formula; symmetry; system; expt.; method; remark; result
ScCuMn2S4; P4/mmm; -; -; SevenNet-0 (machine-learned potential); doubtful: it relaxed to a cell whose proportions differ from the given one's by over 8%; V/N 16.4 Å3/atom
wurtzite gallium(III) arsenide; P63mc; in the AlAs lattice; unstrained GaAs (F-43m): band gap 1.35 eV (direct); HSE06; -; calculated minimum direct band gap 1.055 eV
2H-cadmium(II) iodide; P-3m1; -; bulk modulus 18.04 GPa (CdI2 type, 298 K, isothermal, Hill average from single-crystal constants, Brillouin scattering); LDA; -; bulk modulus 22 GPa
ScTeCl; -; sheet, +2% uniaxial strain along a shortest lattice vector; -; PET-OMAD-S (machine-learned potential); -; "energy relative to the unstrained structure 0.648 meV/atom; in-plane uniaxial stress (+ tensile, − compressive) 0.217 N/m"
cubic perovskite strontium zirconium oxide; -; pressurized to 2.5 GPa; SrZrO3 (Pnma) at ambient pressure: volume 13.79 Å³/atom (diffraction); LAK; -; V/N 14.4 Å3/atom
cadmium manganese telluride (CdMnTe2); P-3m1; -1% [0001] uniaxial strain; -; LDA; -; "lattice parameter a 4.085 angstrom; cell length c 6.616 angstrom; ρ_calc 7.339 g/cm^3; mean nearest-neighbour (NN) spacing 2.834 angstrom; minimum first-shell coordination distance d_min of Te 2.784 angstrom; longest Te–neighbour distance in the first coordination sphere 2.985 angstrom"
magnesium lanthanum oxide (MgLa2O4); I4/mmm; +1.6% biaxial strain parallel to (001), zero out-of-plane strain; -; r2SCAN; -; CBM effective mass 0.58 m₀
MoWSeTe3; P3m1; pressurized to 3 GPa; -; rev-vdW-DF2; -; "lattice parameter a 3.434 angstrom; cell length c 13.34 angstrom; ρ_calc 9.041 g/cm^3; mean nearest-neighbour (NN) spacing 2.661 angstrom; minimum first-shell coordination distance d_min of Se 2.553 angstrom; longest Se–neighbour distance in the first coordination sphere 2.553 angstrom"
O3-sodium cobalt oxide; R-3m; pressurized to 15 GPa; -; PBE; -; V/N 8.8 Å3/atom
magnesium zinc tungsten oxide (MgZnW2O8); P2; +2.4% [001] uniaxial strain; -; HSE06@PBE; -; calculated electronic band gap 4.96 eV
rhombohedral tungsten disulphide; -; (0001) biaxial strain, ε = -4.5%; unstrained WS2 (3R, R3m): optical gap 2.07 eV; GW (G0W0@PBEsol); -; calculated electronic band gap 1.45 eV
epsilon-indium monoselenide; -; (0001) biaxial strain, ε = -1%; unstrained InSe (P-6m2): band gap 1.31 eV (4 K, near-band-edge photoluminescence peak); PBEsol+D3; -; calculated electronic band gap 0.44 eV
YNi2B2C; I4/mmm; -; -; vdW-DF-C09; doubtful: it includes the strain energy of another functional's geometry; ΔH_f -0.59 eV atom⁻¹
TiAs; Fm-3m; -4.5% biaxial strain in the (001) plane; -; PBE; -; "N(E) within ~0.2 eV of E_F 0.717 states/eV per atom; mean magnitude of the group velocity on the Fermi surface 4.652 10⁵ m/s; energy relative to the unstrained structure 78.76 meV/atom; average in-plane stress (tensile positive) -17.98 GPa"
ordered Hf0.5Ti0.5S2; P2/m; -; -; PBE; doubtful: it includes the strain energy of another functional's geometry; ΔH_f -1.42 eV atom⁻¹
rubidium scandium titanium oxide (RbScTi2O6); I-42m; pressurized to 5 GPa; -; PBEsol; -; orientationally averaged effective hole mass (harmonic average) 1.055 m₀